Calculations on IrInS in Pmn21 with hybrid DFT (HSE06) yield a theoretical VBM–CBM gap of 1.04 eV.

With DFT-PBEsol, we obtain for BiInSr$_2$O$_6$ in C2/m, monoclinic a shear modulus (VRH average) of 51.91 GPa, an isotropic Young's modulus in the Voigt–Reuss–Hill (VRH) scheme of 137.1 GPa, a ν$_{VRH}$ of 0.321, a polycrystalline longitudinal elastic wave velocity v$_l$ of 5.315 km s⁻¹ and a transverse elastic wave velocity in the polycrystal of 2.730 km s⁻¹.

With rigid-ion Morse (force field), we obtain for AlZnScO$_4$ in R3m, rhombohedral a shear modulus (VRH average) of 72.03 GPa, an isotropic Young's modulus in the Voigt–Reuss–Hill (VRH) scheme of 193.1 GPa, an elastic stiffness constant C$_{11}$ of 295.1 GPa, an elastic stiffness constant C$_{12}$ of 162.0 GPa, an elastic stiffness constant C$_{13}$ of 151.2 GPa and an elastic stiffness constant C$_{33}$ of 292.1 GPa.

With revPBE0, we obtain for ordered Sr$_3$Si$_{0.5}$Ge$_{0.5}$O in Imm2, orthorhombic (under an applied pressure of 2 GPa) a theoretical VBM–CBM gap of 1.23 eV.

With BEEF-vdW, we obtain for IrRbCs$_2$H$_6$ in Fm$\bar{3}$m, cubic a theoretical VBM–CBM gap of 2.67 eV.

With DFT (r2SCAN), we obtain for ZnPtSi in F$\bar{4}$3m, cubic a D$_{calc}$ of 9.802 g/cm3, a mean distance to the closest neighbouring atom of 2.513 angstrom, a lattice parameter along the a axis of 5.804 angstrom and an average of the 4 shortest interatomic distances from the Zn site of 2.513 angstrom.

Calculations on Pd$_2$YP$_2$ in P4/mmm, tetragonal with PET-OMat-S (machine-learned potential) yield a shear modulus (VRH average) of 32.29 GPa, an isotropic Young's modulus in the Voigt–Reuss–Hill (VRH) scheme of 88.88 GPa, an elastic stiffness constant C$_{11}$ of 174.7 GPa, an elastic stiffness constant C$_{12}$ of 70.94 GPa, an elastic stiffness constant C$_{13}$ of 98.45 GPa and an elastic stiffness constant C$_{33}$ of 206.1 GPa.

With hybrid DFT (HSE06), we obtain for ordered ZnS$_{0.5}$Se$_{0.5}$ in P$\bar{4}$m2, tetragonal (biaxially strained by +0.8% in the (001) plane) a theoretical direct gap E$_g$,dir of 2.787 eV.

Calculations on GaO in Immm (+3% biaxial strain in the (001) plane) with PET-OMat-S (machine-learned potential) yield an elastic strain energy of 16.60 meV per atom and a mean in-plane normal stress in the tension-positive convention of 6.018 GPa.

Calculations on Heusler SnNi$_2$Hf with optB86b-vdW yield a DOS near E$_F$ (about ±0.2 eV) of 0.529 states/eV per atom and a ⟨v$_F$⟩ of 4.027 10⁵ m/s.

Calculations on Ba2CaWO6 in C2/m (-2% uniaxial strain along [001]) with DD-r2SCANH yield a theoretical direct gap E$_g$,dir of 5.295 eV. In the lab, unstrained Ba2CaWO6 (I4/m) shows a band gap of 3.6 eV (powder, diffuse reflectance).

With DFT (LDA), we obtain for NaGeP in R3m, rhombohedral a reciprocal of the direction-averaged inverse hole effective mass of 0.416 m_e, a shear modulus (VRH average) of 28.86 GPa, an isotropic Young's modulus in the Voigt–Reuss–Hill (VRH) scheme of 71.19 GPa, an elastic stiffness constant C$_{11}$ of 113.0 GPa and an elastic stiffness constant C$_{12}$ of 22.99 GPa.